Q: What does r2SCAN give for an ordered ZnSe₀.₅Te₀.₅(112̄0) slab (space group P3m1, #156) (8.4 Å film)?
A: The IP is 5.78 eV.

Task: estimate the PBEsol result for LaPd₂Sb₂ (space group P4/nmm, #129).
Answer: mean density of states in a window of roughly ±0.2 eV centred on E_F 0.367 states/eV per atom

Q: What does PBE give for a TiVSi₄(110) slab (space group F222, #22) (4.1 Å film)?
A: The work function is 3.95 eV.

Q: What does LDA give for ordered Hf₀.₂₅Ti₀.₇₅ (space group P4/mmm, #123)?
A: The mean density of states in a window of roughly ±0.2 eV centred on E_F is 1.808 states/eV per atom.

Q: What does HSE06 give for CdHg2Se3 (space group P3m1)?
A: The computed highest occupied to lowest unoccupied eigenvalue gap is 0.282 eV.

Q: What does PBEsol give for a CsI₃(010) slab (space group Pnma, #62) (13.6 Å film)?
A: The surface energy γ is 0.06 J/m2.

Task: estimate the PBE result for an In₃Al₂PAs₄(010) slab (space group Cm, #8) (4.2 Å film).
Answer: IP 5.37 eV

Q: What does RPBE+D3 give for SrPbF₄ (space group R3̄m, #166)?
A: The computed VBM–CBM gap is 4.74 eV.

Q: What does HSE06@PBE give for the (010) surface of PbSO3 (space group P21/m) (8.0 Å film)?
A: The computed VBM–CBM gap is 3.67 eV.

Q: What does optB88-vdW give for a sheet of Bi3SbSeTe5 (space group Cm) (1 layer)?
A: The hole effective mass (harmonic mean over directions) is 0.460 m₀.

Q: What does PBE give for a neutral phosphorus monovacancy in ordered AlP₀.₅As₀.₅ (space group R3m, #160) (28-atom cell)?
A: The average outward relaxation of the first-neighbor shell around the defect is -0.172 Å and the maximum host-atom displacement is 0.561 Å.

Q: What does LDA give for a thin (101̄0)-oriented layer of AlAs (about 14 Å thick, with N for the outermost As)?
A: The electron affinity χ is 4.18 eV.

Q: What does PBE give for a Pd(111) slab (6.8 Å film)?
A: The surface energy γ is 1.34 J/m2.
In the lab, Pd (fcc, Fm-3m) shows a mean surface energy of 2.1 J/m².

Q: What does PBE+D3(BJ) give for a 2D form of BiSbTe₃ (space group C2/m, #12) (1 layer)?
A: The nearest-neighbor distance averaged over all atoms is 3.019 Å, the thickness d from the bottommost to the topmost atom is 7.498 Å, the lattice parameter along the a axis is 4.282 Å and the b-axis lattice constant is 7.429 Å.

Task: estimate the PBE+D3(BJ) result for NbOI2 (space group C2).
Answer: lattice parameter along the a axis 15.13 Å, b-axis lattice constant 3.886 Å, c-axis length 7.508 Å, D_calc 5.662 g cm⁻³, nearest-neighbor distance averaged over all atoms 2.345 Å and angle β between the conventional lattice vectors a and c 105.5 degrees
When NbOI2 (C2) is measured, a = 15.113, b = 3.939, c = 7.528 Å (single crystal, 296 K, single-crystal X-ray diffraction, on the paper's own axes).

Task: estimate the PBE result for an YNi₂Si₂(100) slab (space group I4/mmm, #139) (4.0 Å film).
Answer: work function 4.27 eV

Q: What does PBE+D3(BJ) give for Cd₆ZnHgSe₈ (space group P1, #1) (remark: doubtful: it includes the strain energy of another functional's geometry)?
A: The ΔH_mix relative to Cd₃ZnSe₄ (Pc) and Cd₃HgSe₄ (Pc) is -0.944 meV/atom.

Q: What does PBE give for sulfur-site phosphorus (next to 6 Sn) in Pb₂Sn₂S₃Se (space group R3m, #160) (1 in 12)?
A: The energy of substitution is 1.17 eV.

Task: estimate the PBEsol result for Hf₂ZrTi₂N₅ (space group Imm2, #44) (remark: doubtful: it includes the strain energy of another functional's geometry).
Answer: formation enthalpy -1.87 eV atom⁻¹

Task: estimate the PBEsol result for an ordered Sn₀.₂₅Si₀.₇₅C(112̄0) slab (space group P3m1, #156) (8.0 Å film).
Answer: IP 5.02 eV

Task: estimate the optB88-vdW result for Cu₃TaSe₃S (space group R3m, #160).
Answer: computed largest energy gap near the Fermi level 1.605 eV and computed highest occupied to lowest unoccupied eigenvalue gap 1.605 eV

Task: estimate the PBE result for ordered Hf₀.₅Ti₀.₅N (space group Pmmn, #59).
Answer: lattice parameter along the a axis 3.125 Å, b-axis lattice constant 4.414 Å, c-axis length 6.227 Å, D_calc 9.834 g cm⁻³, nearest-neighbor distance averaged over all atoms 2.170 Å and closest atom–atom distance 2.140 Å

Task: estimate the revPBE result for a 2D form of Cd₂MgZnCl₈.
Answer: IP 7.86 eV

Task: estimate the HSE06@PBE result for rutile GeO2 (space group P42/mnm).
Answer: computed VBM–CBM gap 3.76 eV
As measured, it has an optical gap of 5.35 eV (rutile, direct-allowed transition).

Q: What does LDA give for a 2D form of HfTaTe₄ (space group P2/m, #10) (4 layers)?
A: The mean density of states in a window of roughly ±0.2 eV centred on E_F is 0.516 states/eV per atom.

Q: What does r2SCAN+rVV10 give for Mn substituting for Zn in MgCd2ZnS4 (space group P3m1) (1 in 4)?
A: The net spin magnetic moment per cell is 5 μ_B and the highest spin magnetic moment among all atomic sites is 4.228 μ_B.

Task: estimate the PBE+D3(BJ) result for a neutral nickel monovacancy in melonite (NiTe₂) (27-atom cell).
Answer: average outward relaxation of the first-neighbor shell around the defect 0.103 Å and maximum host-atom displacement 0.107 Å

Q: What does PBEsol give for the (001) surface of Mo2C (space group Pbcn) (10.4 Å film)?
A: The surface energy γ is 3.60 J/m2.

Task: estimate the revPBE result for the (0001) surface of beta-MoSi2 (space group P6222) (4.4 Å film) (remark: doubtful: it includes the strain energy of another functional's geometry).
Answer: surface energy γ 1.90 J/m2

Task: estimate the PBE result for Hf₂GeSiO₈ (space group I4̄, #82).
Answer: C44 72.08 GPa, Poisson's ratio (Voigt–Reuss–Hill average) 0.315, polycrystalline P-wave velocity 6.612 km/s, aggregate shear-wave velocity V_S 3.439 km/s and θ_D from the mean sound velocity 526.4 K

Q: What does LDA give for gallium-site lead in ordered Ga₀.₂₅Al₀.₇₅Sb (space group R3m, #160) (1 in 4) (remark: doubtful: it includes the strain energy of another functional's geometry)?
A: The energy of substitution is 1.21 eV.

Task: estimate the r2SCAN result for a MgZnSSe(112̄0) slab (space group P3m1, #156) (8.1 Å film).
Answer: IP 6.40 eV